Crystal  Space group  Case  Theory  Remark  Result  expt.
C12H11N5O2S  P-1, triclinic  -  r2SCAN+rVV10  -  volume per atom 10.2 Å^3/atom  -
MnRh3  Pm-3m, cubic  -  r2SCAN  -  enthalpy of formation -0.22 eV per atom  -
C6H8N2O3  P-1, triclinic  -  r2SCAN+rVV10  -  computed VBM–CBM gap 3.12 eV  -
ordered Cs0.625Rb0.375Br  R-3m, rhombohedral  -  r2SCAN+rVV10  -  computed smallest valence-to-conduction band separation at the same k-point 4.81 eV  -
LaPd6Si6  Ibam, orthorhombic  -  r2SCAN  -  number of electrons in occupied 3p states per Si atom 2.8; EF-referenced center of mass of the occupied Si 3p partial DOS -4.42 eV  -
Y5Pd4Si6  Immm, orthorhombic  -  r2SCAN  -  volume per atom 18.8 Å^3/atom  -
Na3Nd2YTe6  C2/m, monoclinic  -  r2SCAN+rVV10  -  electron effective mass m* 0.45 m_e  -
BaCuSb2Te4  Cmcm, orthorhombic  121Sb Mössbauer effect  r2SCAN+rVV10  -  antimony isomer shift referenced to InSb -5.67 mm/s; Sb quadrupole interaction eQV_zz -3.85 mm/s; Sb-site Vzz 8.79 ×10²¹ V/m²; (Vxx − Vyy)/Vzz at the Sb site 0.52  -
LaCuAl5  P4/mmm, tetragonal  -  r2SCAN  -  400–700 nm absorption cross section per volume of a sphere in water in the small-particle limit 11 μm²/μm³; 700–1350 nm absorption cross section per volume of a sphere in water in the small-particle limit 4.7 μm²/μm³  -
RbSrNbSe4  P2_1/m, monoclinic  -  r2SCAN+rVV10 shifted to the HSE06 gap  -  computed onset energy in excess of the band gap Eg 0.32 eV; optical absorption edge at 10 μm⁻¹ (direct transitions only) 2.86 eV; direct absorption coefficient at 589 nm 0.00 per μm; ideal PCE at 0.5 μm absorber thickness (direct transitions only) 7.8 %  -
TiNbSn  Cmcm, orthorhombic  -  r2SCAN  metallic, and in good metals electrons carry most of the heat  Pugh's ductility index (B/G) 2.16; longitudinal sound velocity 5.31 km s⁻¹; transverse elastic wave velocity vt 2.84 km s⁻¹; average sound speed v_avg 3.17 km s⁻¹; θ_Debye 356 K; minimum lattice contribution to the thermal conductivity 0.87 W/m·K  -
Y3NiSe2  Immm, orthorhombic  -  HSE06  -  computed VBM–CBM gap 0.00 eV  -
Ca4LaZn5  P4/mmm, tetragonal  -  r2SCAN  -  enthalpy of formation -0.25 eV per atom  -
Yb4Mg4Fe3H22  P-43m, cubic  -  r2SCAN  -  unscreened plasma frequency 0.47 eV; rms band velocity at the Fermi level 0.93 ×10⁵ m/s; ρ0 × λ 355 ×10⁻¹⁶ Ω m²  -
Cs4KCuSb2  R-3m  -  r2SCAN+rVV10  -  number of electrons in occupied 5p states per Cs atom 6.0; occupied Cs 5p band center relative to the valence band maximum -9.87 eV; number of electrons in occupied 3p states per K atom 6.0; occupied K 3p band center relative to the valence band maximum -16.26 eV; number of electrons in occupied 3d states per Cu atom 9.8; occupied Cu 3d band center relative to the valence band maximum -1.96 eV  -
YPt2Sn  P63/mmc  -  r2SCAN  -  reflectance at 450 nm 34 %; reflectance at 550 nm 40 %; reflectance at 633 nm 53 %; reflectance at 650 nm 54 %  -
Ba2NiIrSi2  P-4m2, tetragonal  -  r2SCAN+rVV10  -  enthalpy of formation -0.65 eV per atom  -
C10H2F6  P2_1/c, monoclinic  -  r2SCAN+rVV10  -  E_hull 301 meV/atom; cohesive energy 5.48 eV per atom; ρ_calc 2.07 g/cm³  -
CrCo7  P-6m2, hexagonal  -  r2SCAN  -  optical dielectric constant (real part, 633 nm) -6.8; Im(ε) at 633 nm 43  -
Sr2ZnInN  P2_1/m, monoclinic  -  r2SCAN+rVV10  -  400–700 nm absorption cross section per volume of a sphere in water in the small-particle limit 28 μm²/μm³; 700–1350 nm absorption cross section per volume of a sphere in water in the small-particle limit 8.4 μm²/μm³  -
Ba3AlF9  Pnma, orthorhombic  -  r2SCAN  -  volume per atom 15.9 Å^3/atom  volume 16.03 Å³/atom (diffraction)
Mg4Ir  I4/m, tetragonal  -  r2SCAN  -  absorptive part of the interband relative permittivity at 3 eV 17; absorptive part of the interband relative permittivity at 5 eV 4.9  -
PtBiSb  P2_13, cubic  -  r2SCAN  -  unscreened plasma frequency 2.22 eV; rms band velocity at the Fermi level 4.96 ×10⁵ m/s; ρ0 × λ 56.6 ×10⁻¹⁶ Ω m²  -
Sr2Mg12Al7  P-3, trigonal  -  r2SCAN  -  number of electrons in occupied 3p states per Al atom 3.4; EF-referenced center of mass of the occupied Al 3p partial DOS -2.16 eV  -